According to HSE06@PBE, a (010) slab of SnGeN2 (space group Ima2, no. 46) (3.8 Å film) has a calculated minimum direct energy gap of 1.972 eV.

At the DFT-HSE06 level, a (11-20) slab of Cd2AsCl (space group P3m1, no. 156) (6.7 Å film) shows a calculated minimum direct energy gap of 1.723 eV.

Experiment gives bulk TlInS2 (layered, C2/c) a smallest direct gap of 2.58 eV (10 K, absorption and reflection spectroscopy). At the DFT-HSE06 level, a (11-20) slab of TlInS2-II (7.7 Å film) shows a calculated minimum direct energy gap of 1.751 eV.

At the HSE06@PBE level, GeSiO4 (space group P2_1, no. 4) shows a calculated minimum direct energy gap of 6.184 eV.

At the PBE0@PBE level, a (11-20) film of Al4PAs2Sb (about 8 Å thick (on the ordered crystal's own axes), with N for the outermost Sb) shows a calculated minimum direct energy gap of 2.616 eV.

At the DFT-PBE level, a (11-20) film of GeTe (about 8 Å thick, with Pb for the outermost Ge) shows a calculated minimum direct energy gap of 0.620 eV.

According to PBE+D3, a (110) slab of chalcopyrite MgGeAs2 (10.6 Å film) has a calculated minimum direct energy gap of 0.925 eV.

At the DFT-PBE level, the (100) surface of TiS2 (space group Pca21) (12.2 Å film) shows a calculated minimum direct energy gap of 0.760 eV.